With GGA-PBEsol, we obtain for rubidium mercury tin sulfide (Rb2Hg3Sn2S8) (P-1) a cell volume per atom of 28.0 Å³ per atom. Calculations on TiSi2O6 (C2) (uniaxial [010] strain of +1.2%) with r²SCAN yield a cell volume per atom of 14.5 Å³ per atom. Calculations on magnesium tin hydride (MgSnH6) (R-3) with GGA-PBEsol yield a cell volume per atom of 10.3 Å³ per atom. Calculations on TiVMn2S8 (P-1) with rVV10 yield a cell volume per atom of 18.5 Å³ per atom. With GGA-PBEsol, we obtain for Y5P4Sb (R-3m) (-4.5% biaxial strain in the (10-10) plane) a cell volume per atom of 21.9 Å³ per atom. With N12, we obtain for rock-salt BaO (Fm-3m) a cell volume per atom of 20.8 Å³ per atom. Calculations on Ta5Hf3 intermetallic (P4/mmm) with GGA-PBEsol yield a cell volume per atom of 19.1 Å³ per atom. Calculations on ε-Ti2N (P42/mnm) (+1.2% biaxial strain in the (100) plane) with GFN1-xTB (tight binding) yield a cell volume per atom of 12.1 Å³ per atom. As measured, unstrained Ti2N (P42/mnm) has a volume of 12.37 Å³/atom (diffraction). Calculations on Ag5Au2 intermetallic (I4/mmm) (biaxially strained by +1% in the (100) plane) with SevenNet-l3i5 (machine-learned potential) yield a cell volume per atom of 18.2 Å³ per atom. With rigid-ion Morse (force field), we obtain for scandium oxide (Sc2O3) (R-3c) a cell volume per atom of 11.7 Å³ per atom. In experiments on Sc2O3 (Ia-3), the volume is 11.92 Å³/atom (diffraction). Calculations on hafnium titanium tin sulfide (Hf2Ti2SnS10) (C2/m) with PET-MAD-S 1.6+D3(BJ) (machine-learned potential) yield a cell volume per atom of 21.2 Å³ per atom. Calculations on C7H5As (Pc) with PET-OMAD-S+D3(BJ) (machine-learned potential) yield a cell volume per atom of 11.6 Å³ per atom.